Simulation summary

aluminum diboride (space group P6/mmm, #191) / revPBE / average DOS within approximately ±0.2 eV of the Fermi level 0.126 states/eV per atom
In3GaTeSe3 (space group Pm, #6), -0.75% biaxial strain in the (001) plane / PET-MAD-S 1.6+D3(BJ) (machine-learned potential) / strain energy 0.850 meV/atom / direction-averaged in-plane stress σip (positive for tension) -0.627 GPa
GeSi2C3 (space group C2/m, #12) / DFT-PBE / cell volume per atom 12 Å^3/atom
ScGa2AlO6 (space group R3), +0.5% uniaxial strain along [11-20] / MACE-MPA-0 (machine-learned potential) / strain energy 0.194 meV/atom / σ_uniaxial (tensile > 0) 1.231 GPa
MgZnCu (space group Imma, #74), +3.6% uniaxial strain along [100], other dimensions held / DFT (LDA) / mean NN distance 2.599 Å / shortest Mg–neighbor distance in the first coordination shell 2.840 Å / distance from magnesium to the furthest atom in its first coordination sphere 3.065 Å
HfW3Mo2N6 (space group P-3m1, #164), at 8 GPa / SevenNet-0 (machine-learned potential) / cell volume per atom 10 Å^3/atom
FeNiB2 (space group Pmc2_1, #26) / DFT-PBE (remark: doubtful) / average DOS within approximately ±0.2 eV of the Fermi level 0.278 states/eV per atom
PZT 50/50 (space group I4/m, #87) / DFT-PBEsol / a-axis length 5.652 Å / unit-cell edge length c 8.116 Å / mass per unit volume 8.320 g/cm³ / mean NN distance 2.110 Å / shortest Pb–neighbor distance in the first coordination shell 2.628 Å / distance from lead to the furthest atom in its first coordination sphere 3.089 Å
YSc2In3N6 (space group C2/m, #12) / DFT-PBEsol / shortest Y–neighbor distance in the first coordination shell 2.316 Å / distance from yttrium to the furthest atom in its first coordination sphere 2.407 Å
In3GaSb4 (space group P3m1, #156), +4.5% biaxial strain in the (0001) plane / DFT-PBEsol / strain perpendicular to the (0001) plane -2.116 %
Na6LiAgS4 (space group C2/m), -2% biaxial strain in the (010) plane / DFT-PBEsol / a-axis length 13.76 Å / cell parameter along the b axis 6.929 Å / unit-cell edge length c 6.253 Å / mass per unit volume 2.364 g/cm³ / mean NN distance 2.527 Å / shortest Na–neighbor distance in the first coordination shell 2.725 Å
niobium carbide (space group P-6m2, #187), on the lattice of NbN / DFT-PBEsol / mean NN distance 2.212 Å / mean distance between the carbon site and the 6 closest atoms 2.212 Å
PdAuSn8 (space group C222, #21) / SevenNet-0 (machine-learned potential) / lowest ω_opt(Γ) (< 0 if imaginary) 18.81 cm^-1
VW (space group Cmmm, #65) / SevenNet-l3i5 (machine-learned potential) / lowest ω_opt(Γ) (< 0 if imaginary) 157.4 cm^-1
CdZnS2 (space group Pm, #6), +1.5% biaxial strain in the (001) plane, other dimensions held / Stillinger-Weber (force field) / strain energy 5.299 meV/atom / direction-averaged in-plane stress σip (positive for tension) 2.487 GPa
rock salt yttrium monoselenide (space group Fm-3m, #225) / LDA (VWN) / average DOS within approximately ±0.2 eV of the Fermi level 0.494 states/eV per atom / mean Fermi velocity ⟨vF⟩ 8.494 10⁵ m/s / Drude ħω_p (rms average over x, y and z) 6.505 eV / mean ρ0 × λ over crystal directions 10.51 10⁻¹⁶ Ω m²
Na4CoPd (space group Fmmm, #69) / DFT-PBE / cell volume per atom 23 Å^3/atom
cesium lead iodide (space group P4/mbm, #127) / LAK / electron effective mass m* 0.21 m₀
Sn2GePb (space group R3m, #160) / DFT-PBE / average DOS within approximately ±0.2 eV of the Fermi level 0.171 states/eV per atom
β-Si3N4 (space group P63/m) / DFT-PBE (remark: without LO-TO splitting) / highest optical phonon frequency at Γ 1029 cm^-1 [experimental value: highest zone-centre phonon = 1045 cm⁻¹ (beta, ceramic, 300 K, micro-Raman)]
PbMgSeTe (space group R3m, #160) / DFT-PBEsol / cell volume per atom 27 Å^3/atom
In5P2As3 (space group Imm2) / PET-MAD-S 1.6 (machine-learned potential) / formation energy from the elements -0.4 eV per atom
Ni9Sn2Sb (space group I4/mmm, #139), +3% uniaxial strain along [100] / DFT-r2SCAN / calculated bandgap 0.0 eV
Ir3Co7 (space group P3m1), at 2.5 GPa / DFT-r2SCAN / cell volume per atom 12 Å^3/atom